Crystal, Space group, System, experiment, Theory, Remark, Result
Fe3Mn, R-3m, -, -, MACE-MPA-0 (machine-learned potential), -, V/N 11.4 A^3/atom
LiCuO2, C2/m, at 5 GPa, -, PET-OMAD-S+D3(BJ) (machine-learned potential), -, V/N 8.4 A^3/atom
Al8MoTi3, "Amm2, no. 38", -, -, EAM (force field), without LO-TO splitting, maximum zone-center phonon frequency (no LO-TO splitting) 286 cm^-1
O5WZr, "I4mm, no. 107", P = 5 GPa, -, LDA, -, calculated band gap 1.40 eV
CoFeNiPt, "Pmmm, no. 47", uniaxial [001] strain of -0.8%, -, PET-OMat-S (machine-learned potential), -, V/N 12.4 A^3/atom
zinc-blende GaP, F-43m, -, volume 20.24 Å³/atom (diffraction), PBE, -, V/N 21.2 A^3/atom
wurtzite InAs, P63mc, -4.5% biaxial strain in the (0001) plane, unstrained InAs (F-43m): volume 27.79 Å³/atom (diffraction), PBE, -, V/N 27.7 A^3/atom
β-NaFeO2-type MgN2Si, -, uniaxial [010] strain of +1.2%, unstrained MgN2Si (Pna21): band gap 5.6 eV (X-ray emission and absorption), HSE03, -, calculated band gap 5.22 eV